First-principles data

57R-SiC (R3m) by HSE => calculated Eg^dir 3.94 eV, calculated band gap with SOC 2.73 eV [experimental value: SiC (cubic, F-43m): smallest direct gap = 6.0 eV (300 K); SiC (phase not stated): band gap = 2.3 eV (298 K, one of two polymorphs)]
tetragonal Sr2CaSbN (P4/mmm) by HSE => calculated Eg^dir 0.80 eV, calculated band gap with SOC 0.69 eV, calculated direct gap Eg,dir with spin-orbit coupling included 0.69 eV
paraelectric LN by HSE => calculated Eg^dir 4.05 eV, calculated band gap with SOC 3.94 eV [experimental value: LiNbO3 (R3c): smallest direct gap = 4.12 eV (optical absorption), band gap = 4.0 eV (approximate)]
orthorhombic KBa2P5 (Cmc21) by HSE => calculated Eg^dir 1.40 eV, calculated band gap with SOC 1.15 eV
CsScCl2F2 (P4/mmm) by HSE => calculated Eg^dir 6.18 eV, calculated band gap with SOC 6.12 eV
monoclinic BaAuCrTe3 (P21/m) by HSE => calculated Eg^dir 0.39 eV
monoclinic RbVO2(SeO4)·3H2O (P21) by HSE => calculated Eg^dir 4.62 eV, calculated band gap with SOC 4.60 eV
monoclinic KFeGe2O6 (C2/c) by HSE => calculated Eg^dir 4.20 eV
orthorhombic Rb2Ag2ZrS4 (C222) by HSE => calculated Eg^dir 3.42 eV, calculated band gap with SOC 2.95 eV
orthorhombic CuNiF4 (Cmmm) by HSE => calculated Eg^dir 3.68 eV
Ni2In-type strontium hydride by HSE => calculated Eg^dir 3.97 eV, calculated band gap with SOC 2.16 eV
trigonal CsGaSbH (P3m1) by r2SCAN+rVV10 => calculated Eg^dir 1.01 eV, calculated band gap with SOC 0.82 eV
monoclinic Sr(NH3)2Br2 (C2/m) by HSE => calculated Eg^dir 5.68 eV, calculated band gap with SOC 5.60 eV
monoclinic Rb2Ti3O7 (P21/m) by HSE => calculated Eg^dir 4.76 eV, calculated band gap with SOC 4.68 eV
orthorhombic EuAl2Se4 (Cccm) by HSE => calculated Eg^dir 3.09 eV
orthorhombic BiSbS3 (Pnma) by HSE => calculated Eg^dir 1.89 eV, calculated band gap with SOC 1.39 eV, calculated direct gap Eg,dir with spin-orbit coupling included 1.42 eV
Bi2CuUS6 (R3) by HSE => calculated Eg^dir 2.12 eV
monoclinic C10H10Cl4N4Zn (C2/c) by HSE => calculated Eg^dir 4.69 eV, calculated band gap with SOC 4.69 eV
C13H23BN2 (P21) by HSE => calculated Eg^dir 5.24 eV, calculated band gap with SOC 5.22 eV
cubic Sr2NbMoO6 (Fm-3m) by HSE => calculated Eg^dir 1.50 eV
monoclinic RbNa2MnH6 (P21/c) by r²SCAN => calculated Eg^dir 0.89 eV
V2O4(SO4) (Pnma) by r2SCAN+rVV10 => calculated Eg^dir 1.38 eV
rhombohedral YBi2NiO6 (R3) by r2SCAN+U => calculated Eg^dir 0.59 eV, calculated band gap with SOC 0.46 eV
monoclinic MnSO3·3H2O (P21/c) by r2SCAN+U+rVV10 => calculated Eg^dir 5.08 eV